DFT results

Sr2AuAg in P4/mmm | DFT-LDA | formation energy: -0.48 eV/atom
In5AlP4As2 in P3m1, #156, +1.6% (0001) biaxial strain | DD-RSH-CAM | calculated band gap: 1.19 eV
wurtzite ZnS in P63mc, #186, +2.25% [0001]/[1-100] shear strain | DD-RSH-CAM | calculated smallest direct gap: 4.119 eV [expt.: unstrained ZnS (2H, P63mc): band gap = 3.91 eV (2 K, gap at Gamma)]
CuAg2C3N3S3 in Cm, #8, (001)-plane biaxial strain: +3.6%, cell clamped out of plane | GGA-PBEsol | energy relative to the unstrained cell: 9.465 meV/atom | mean in-plane stress, positive in tension: 1.944 GPa
CaPtMnSi2 in I-4m2 | r2SCAN meta-GGA | density: 6.670 g/cm³ | mean distance to the nearest neighbour: 2.576 Å | lattice constant a: 4.104 Å | lattice constant c: 10.24 Å | mean distance from the Pt site to its 4 nearest neighbours: 2.458 Å
MgAl2GeO6 in R3, #146 | GGA-PBEsol | volume: 9.1 Å³/atom
TiNb5W2Al4 in I4mm, #107, +3.6% [110]/[001] shear strain | mTASK | density of states within about 0.4 eV of the Fermi level: 0.612 states/eV per atom
Ca2Sn3As in Cm, #8 | HISS | density of states within about 0.4 eV of the Fermi level: 0.307 states/eV per atom | energy of mixing from CaSn2 and CaAs2 in the Cmcm structure: -6.392 meV/atom
SrPbF6 in R-3m, #166 | PET-MAD-S 1.6+D3(BJ) (machine-learned potential) | volume: 14.4 Å³/atom [expt.: SrPbF6 (P42/mmc): volume = 15.20 Å³/atom (diffraction)]
CClF3 in Cmc21, #36 | HSE06+D3 | lowest optical phonon at the zone centre (negative if imaginary): 19.93 cm⁻¹
ZrMoSe3Te in P3m1, #156, -1% (0001) biaxial strain | r2SCAN+rVV10 | lattice constant a: 3.482 Å | lattice constant c: 13.54 Å | density: 6.447 g/cm³ | mean distance to the nearest neighbour: 2.644 Å | shortest distance from Te to its first shell of neighbours: 2.911 Å | longest distance from Te to its first shell of neighbours: 2.911 Å
Mo3Rh2Pt in P3m1, #156 | mBEEF | density of states within about 0.2 eV of the Fermi level: 1.003 states/eV per atom
AlPO4 in F-43m, on the lattice of AlVO4 | BLYP | lowest optical phonon at the zone centre (negative if imaginary): 185.9 cm⁻¹
CuAg2Sn in I4/mmm, #139 | r2SCAN meta-GGA | density of states within about 0.2 eV of the Fermi level: 0.262 states/eV per atom
Cd4Zn3S6Se in R3m, #160, under an applied pressure of 1 GPa | GGA-PBEsol | calculated smallest direct gap: 0.699 eV
LaTaO4 in Cmc21, #36, -3% (100) biaxial strain | SG4 | energy relative to the unstrained cell: 17.50 meV/atom | mean in-plane stress, positive in tension: -6.866 GPa